Computed values

Compound; Symmetry; System; Theory; Remark; Mean atomic volume [A^3/atom]; lab value
monoclinic Hf2IrSi2; C2/m, monoclinic; at a pressure of 2 GPa; DFT (PBEsol); -; 16; -
AlCo; Pnma; -; r2SCAN meta-GGA; -; 12; -
triclinic C4H12I6O4Ta2; P-1, triclinic; -; HSE06+D3; -; 18; -
rhombohedral TaTiCo3Cu; R3m, rhombohedral; +1.6% strain applied along the [0001] axis; DFT (PBEsol); -; 12; -
orthorhombic Sr9Cd4Bi9; Pbam, orthorhombic; -; HISS; -; 35; -
orthorhombic TiTaIrNi5; Pmm2, orthorhombic; ε_biax = -0.5% in the (010) plane; r2SCAN meta-GGA; -; 12; -
rhombohedral CAl4I6O; R3m, rhombohedral; -; rVV10; -; 35; -
trigonal ordered Hg0.75Zn0.25S0.5Te0.5; P3m1, trigonal; -; SevenNet-l3i5+D3(BJ) (machine-learned potential); -; 29; -
trigonal MgAl2GeO6; P-3m1, trigonal; -; r2SCAN+D3(BJ); -; 10; -
HfCrIr6; P4/mmm; -; r2SCAN meta-GGA; doubtful; 15; -
GeO2; C2/m; -0.5% uniaxial strain along [001]; DFT (PBEsol); -; 21; unstrained GeO2 (P42/mnm): volume 9.22 Å³/atom (diffraction)
tetragonal RhAg3Pd2; P4/mmm, tetragonal; -; r2SCAN-L; -; 16; -
PtAg3; Pm-3m; -; MS-PBEl; -; 16; -
CoAg4Al3; R3m; no spin; r2SCAN meta-GGA; -; 15; -
NbCu3Al; Cmcm; -; DFT (PBEsol); -; 13; -
tetragonal YScZr6Cu4; I4mm, tetragonal; -; DFT (PBEsol); -; 19; -
rhombohedral ordered PbS0.2Te0.8; R-3m, rhombohedral; -; GFN1-xTB (tight binding); -; 29; -
tetragonal FeGe2; P4_2/mnm, tetragonal; -; SCAN+rVV10; -; 16; -
Ru4CoPtAl6; P4/mmm; +1% biaxial strain in the (001) plane; r2SCAN meta-GGA; -; 13; -
trigonal AuCuIn2Bi4; P3m1, trigonal; -; DFT (PBEsol); -; 27; -
trigonal TaWZr2S8; P3m1, trigonal; -; r2SCAN+D3(BJ); -; 21; -
Hf8W; I4/mmm; -; PET-OMAD-S (machine-learned potential); -; 21; -
monoclinic Ag8Cu; C2/m, monoclinic; ε_biax = +3% in the (100) plane; EAM (force field); -; 17; -
tetragonal PtB; I4_1/amd, tetragonal; -; HSE06 hybrid DFT; -; 11; PtB (P63/mmc): volume 9.91 Å³/atom (diffraction)